With HISS, we obtain for the Hf-Zn-Cd compound Hf4Zn2Cd5 [P2/m, #10] a volume per atom of 20.2 Å³/atom. With DFT (PBEsol), we obtain for La4GeAsTe2 [P2/m, #10] ((010) biaxial strain, ε = -0.5%) a volume per atom of 30.7 Å³/atom. With BEEF-vdW, we obtain for SrCaNI [R-3m, #166] a volume per atom of 25.8 Å³/atom. With PET-OMat-S (machine-learned potential), we obtain for the Mn-Pt-Zn compound MnPt4Zn [P4/mmm, #123] (remark: not the ground state) a volume per atom of 15.0 Å³/atom. Calculations on the Ca-Pb-Al compound Ca5Pb4Al [P4/mmm, #123] (at 0.5 gigapascals) with hybrid DFT (HSE06) yield a volume per atom of 28.9 Å³/atom. In experiments on unstrained SrO2 (I4/mmm), the volume is 13.76 Å³/atom (diffraction). Calculations on SrO2 (strontium dioxide) [Pnma, #62] ((001) biaxial strain, ε = -1.6%) with PET-OMat-S (machine-learned potential) yield a volume per atom of 17.6 Å³/atom. With PET-OMat-S (machine-learned potential), we obtain for the Co-Ni-Ag compound CoNiAg6 [Cmmm, #65] a volume per atom of 16.2 Å³/atom. Calculations on magnesium aluminum silicide (Mg2AlSi2) [Immm, #71] (-0.8% uniaxial deformation along [010]) with DFT (LDA) yield a volume per atom of 17.7 Å³/atom.